First-principles data

hexagonal magnesium sulfide (space group P6_3mc, no. 186), (0001) plane strained biaxially by -2.4% by PBE+D3 => atomic volume 22.4 Å3/atom; vs measured: unstrained MgS (Fm-3m): volume = 17.61 Å³/atom (diffraction)
zinc blende ZnS, (111) plane strained biaxially by +1% by rSCAN => calculated smallest valence-to-conduction band gap at the same k-point 2.421 eV; vs measured: unstrained ZnS (zincblende, F-43m): band gap = 3.54 eV (300 K, direct)
3R-WS2 (space group R3m), +1% uniaxial strain along [0001] by LDA => CBM effective mass 0.50 m₀
hexagonal CN2NbW2 (space group P-6m2, no. 187) by PET-OMAD-S (machine-learned potential) => elastic constant C44 209.4 GPa, νH 0.255, aggregate compressional wave velocity VP 6.802 km/s, transverse wave speed cT in a polycrystalline solid 3.902 km/s, θD^el 592.1 K
hexagonal AlNTi2 (space group P6_3/mmc, no. 194), (0001) plane strained biaxially by -2% by PET-MAD-S 1.6 (machine-learned potential) => atomic volume 12.8 Å3/atom
tetragonal SeTeZn2 (space group P-4m2, no. 115) by PBE => atomic volume 26.6 Å3/atom
Li2InPb (space group Fm-3m), +3% biaxial strain in the (001) plane, other dimensions held by r2SCAN (remark: doubtful: the k-mesh, or the interpolation on it, may be too coarse) => electronic DOS in a window of about ±0.2 eV centered on the Fermi energy 0.337 states/eV per atom, Fermi-surface average of vF 11.48 10⁵ m/s
orthorhombic Al2Ni2TiW (space group Imm2, no. 44) by RPBE (remark: doubtful: it includes the strain energy of another functional's geometry) => formation energy per atom -0.36 eV atom⁻¹